Computed values

[PBE0] MgInAlO4 (R3m): calculated minimum direct band gap = 4.976 eV
[PBE0@PBE] MgCdS2 (P3m1), (11-20) surface, 8.2 Å film: calculated minimum direct band gap = 4.216 eV
[HSE06@PBE] Pb2SSe (P4/nmm), (100) surface, 8.6 Å film: calculated minimum direct band gap = 1.678 eV; vs expt.: bulk PbS0.5Se0.5 (alloy, Fm-3m): band gap 0.33 eV (300 K)
[HSE06] Sc₂TaNbO₈ (Cmmm): calculated minimum direct band gap = 3.777 eV
[PW91] GeSi₃ (112̄0) (R3m), slab thickness 3.9 Å, H-passivated: calculated minimum direct band gap = 2.139 eV
[LDA] diamond-cubic Ge (Fd-3m), (001) surface, 7.2 Å film, hydrogen-capped: calculated minimum direct band gap = 1.465 eV
[HSE06@PBE] β-Ga2O3 (C2/m), (100) surface, 12.1 Å film: calculated minimum direct band gap = 3.658 eV; vs expt.: bulk Ga2O3 (β, C2/m): smallest direct gap 4.9 eV (ARPES)
[HSE06@PBE] ZrGe2SiO8 (Cmmm), (010) surface, 9.6 Å film: calculated minimum direct band gap = 3.837 eV
[LDA] Cd2SSe (Pmn21): calculated minimum direct band gap = 0.587 eV
[HSE06] TaNbO₅ (Pmn2₁): calculated minimum direct band gap = 4.287 eV
[PBEsol] Al3As2Bi (I-4m2): calculated minimum direct band gap = 0.553 eV
[revTPSS] Zn2STe (R3m): calculated minimum direct band gap = 0.490 eV